{"formula": "WC-type niobium(III) nitride", "sg": "P-6m2", "case": "phosphorus-for-nitrogen substitution, -0.5% (0001) epitaxial strain, dopant fraction 1/27", "xc": "PBE", "near-Fermi-level density of states (DOS, window half-width ≈ 0.4 eV) [states/eV per atom]": 0.128}
{"formula": "HfZrBr8", "sg": "P2", "xc": "PBE+D3(BJ)", "density [g/cm³]": 4.689, "mean nearest-neighbour distance [angstrom]": 2.544, "lattice parameter a [angstrom]": 6.521, "length of lattice vector b [angstrom]": 7.796, "unit-cell parameter c [angstrom]": 6.676, "cell angle beta (conventional cell) [degrees]": 108.5}
{"formula": "CdZn3Te3Se", "sg": "R3m", "xc": "Stillinger-Weber (force field)", "bulk modulus B [GPa]": 59}
{"formula": "SnZnAsSb", "sg": "R3m", "case": "neutral arsenic-on-tin antisite defect, periodic cell with 28 atoms", "xc": "PBE", "near-Fermi-level density of states (DOS, window half-width ≈ 0.4 eV) [states/eV per atom]": 0.133}
{"formula": "Ni3Pt2CoFe2", "sg": "C2/m", "xc": "r²SCAN+rVV10", "remark": "doubtful: it includes the strain energy of another functional's geometry", "E_form [eV per atom]": -0.18}
{"formula": "Sn4SiGe3O16", "sg": "Imm2", "xc": "HSE06", "theoretical band gap Eg [eV]": 2.76}
{"formula": "diamond cubic elemental tin", "xc": "PBEsol", "average volume per atom [Å³ per atom]": 34.9, "measured": "volume = 34.19 Å³/atom (diffraction)"}
{"formula": "c-boron monoarsenide(110) slab", "case": "5.1 Å thick layer", "xc": "PBEsol+D3", "remark": "doubtful: it includes the strain energy of another functional's geometry", "E_surf [J m⁻²]": 1.98}
{"formula": "EuB6 (europium hexaboride)", "sg": "Pm-3m", "case": "(110)-oriented surface, 5.8 Å thick layer", "xc": "r²SCAN+rVV10", "largest on-site spin moment [μB]": 6.701}
{"formula": "La2SbBi(11-20) slab", "sg": "R-3m", "case": "4.6 Å thick layer", "xc": "PBE", "electron affinity [eV]": 3.19}
{"formula": "In2CO", "sg": "R3m", "case": "neutral indium vacancy (next to 1 C and 3 O), 28-atom cell, chemical potentials of the pure elements", "xc": "r²SCAN+D3(BJ)-ATM", "remark": "doubtful: it includes the strain energy of another functional's geometry", "E_f [eV]": 1.81}
{"formula": "2H-germanium(10-10) slab", "case": "6.9 Å film with H-terminated surfaces", "xc": "PBEsol", "slab thickness between the outermost non-H nuclei [angstrom]": 4.527, "minimum pair distance r_min (H atoms omitted) [angstrom]": 2.443}
{"formula": "CuCoBa2O6", "sg": "P-3m1", "xc": "PBEsol", "density [g/cm³]": 6.206, "mean nearest-neighbour distance [angstrom]": 2.062, "lattice parameter a [angstrom]": 5.620, "unit-cell parameter c [angstrom]": 4.824, "average distance from Co to its 6 nearest neighbors [angstrom]": 1.867, "average distance from Cu to its 6 nearest neighbors [angstrom]": 1.928}
{"formula": "Ru2LuSi2", "sg": "I4/mmm", "case": "neutral lutetium-on-ruthenium antisite defect, periodic cell with 25 atoms", "xc": "r²SCAN", "near-Fermi-level density of states (DOS, window half-width ≈ 0.4 eV) [states/eV per atom]": 0.485}
{"formula": "trirutile iron(III) tellurate(001) slab", "case": "9.0 Å thick layer", "xc": "PBE", "remark": "not the ground state", "largest on-site spin moment [μB]": 3.439}
{"formula": "PdNi3", "sg": "Pmmn", "xc": "SevenNet-l3i5 (machine-learned potential)", "average volume per atom [Å³ per atom]": 12.1}
{"formula": "Al3Na7O8", "sg": "P-1", "case": "neutral aluminum vacancy (site 3 of 3), periodic cell with 36 atoms", "xc": "r²SCAN", "total spin magnetic moment of the cell [μB]": 3, "largest on-site spin moment [μB]": 0.834}
{"formula": "CuKH3", "sg": "I4/mcm", "case": "neutral hydrogen vacancy (1-fold site), 30-atom cell, chemical potentials of the pure elements", "xc": "r²SCAN", "E_f [eV]": 0.31}
{"formula": "tetragonal zirconium(IV) oxide(100) slab", "case": "3.6 Å thick layer", "xc": "PBE0@PBE", "ionization potential (IP) [eV]": 7.82}
{"formula": "SiGe5N8", "sg": "Pm", "case": "carbon-for-nitrogen substitution (site 1 of 8), on 1 of 16 sublattice sites", "xc": "PBEsol", "total spin magnetic moment of the cell [μB]": 1, "largest on-site spin moment [μB]": 0.237}
{"formula": "Zn3CdMgSe5(100) slab", "sg": "Imm2", "case": "6.1 Å thick layer", "xc": "r²SCAN", "mean nearest-neighbour distance [angstrom]": 2.455, "film thickness (nucleus to nucleus) [angstrom]": 4.545, "shortest interatomic distance [angstrom]": 2.402}
{"formula": "CoFe4(100) slab", "sg": "C2/m", "case": "10.4 Å thick layer", "xc": "r²SCAN", "remark": "doubtful", "near-Fermi-level density of states (DOS, window half-width ≈ 0.2 eV) [states/eV per atom]": 1.791}
{"formula": "TiHfSi4(010) slab", "sg": "Amm2", "case": "7.2 Å thick layer", "xc": "PBE", "near-Fermi-level density of states (DOS, window half-width ≈ 0.2 eV) [states/eV per atom]": 0.656}
{"formula": "NbAs (niobium monoarsenide)", "sg": "I41md", "case": "(100)-oriented surface, 5.2 Å thick layer", "xc": "PBEsol", "WF [eV]": 4.61}